DFT results

Calculations on the point defect Va_Te^0 (site 1 of 5) in rhombohedral Ga7Te10 (R32) (supercell size: 34 atoms) with rSCAN yield a calculated largest gap near E_F of 0.481 eV and a calculated energy gap between occupied and unoccupied states of 0.481 eV.
With HISS, we obtain for a (100) film of Mg2ScSn3 (~9 Å thick ({110} of the parent tetragonal lattice), outermost Mg replaced by Cd) (remark: doubtful) an electronic density of states near the Fermi level (within about 0.2 eV) of 0.493 states/eV per atom.
Calculations on orthorhombic In2B25P27 (Imm2) (dopants on nearby sites) with hybrid DFT (HSE06) yield a calculated largest gap near E_F of 0.985 eV, a calculated energy gap between occupied and unoccupied states of 0.985 eV and a pair interaction energy E_int (negative values indicate attraction) of -0.360 eV.
With DFT (PBEsol), we obtain for tetragonal YNpSb2 (P4/mmm) an a of 4.326 Å and a c-axis length of 6.100 Å.
With MACE-MPA-0 (machine-learned potential), we obtain for the point defect O_i^0 in trigonal Ta5NbAs3P3 (P3m1) (36-atom simulation cell, with respect to the elemental phases) a formation energy of -1.46 eV.
Calculations on the point defect Va_Y^0 (next to 4 Zn) in tetragonal Y4AgZn (P4/mmm) (supercell size: 24 atoms) with DFT (r2SCAN) yield an average displacement of first-nearest-neighbor atoms away from the defect site of -0.014 Å and a maximum displacement of a host atom from its unrelaxed position of 0.242 Å.
Calculations on Mg3Pb12Te2S10Se3 (P1) (far pair) with MACE-MPA-0 (machine-learned potential) yield a pair interaction energy E_int (negative values indicate attraction) of -0.022 eV.
With r2SCAN+SOC, we obtain for the (110) surface of Ag4Cu (Pmmm) (4.5 Å film) (remark: doubtful: it includes the strain energy of another functional's geometry) an E_surf of 0.99 J m-2.
With HSEsol, we obtain for the point defect La_Mo in wolframite-type NiMoO4 (1 in every 4 substituted) (remark: not the ground state) a calculated largest gap near E_F of 1.288 eV, a calculated energy gap between occupied and unoccupied states of 1.288 eV, a total spin moment per cell of 5 μ_B and a max. atomic spin moment m_s of 1.720 μ_B. When undoped NiMoO4 (P2/c) is measured, the band gap is 1.7 eV (polycrystal, 295 K, optical reflectance edge).
With DFT (r2SCAN), we obtain for the point defect Ge_Sc^0 (site 3 of 3) in triclinic Sc5GeSe5 (P-1) (supercell size: 33 atoms) an electronic density of states near the Fermi level (within about 0.4 eV) of 0.203 states/eV per atom.
Calculations on the hexagonal YbCd2(10-10) surface (P6_3/mmc) (film 10.2 angstroms in thickness) with DFT (r2SCAN) yield an average distance from each atom to its closest neighbor of 3.059 Å, a distance between the top and bottom atomic planes of the slab of 9.050 Å and a minimum interatomic distance of 2.886 Å.
Calculations on trigonal Sc4TiMnNi6 (P-3m1) with MACE-MPA-0 (machine-learned potential) yield an average volume per atom of 14.5 A^3/atom.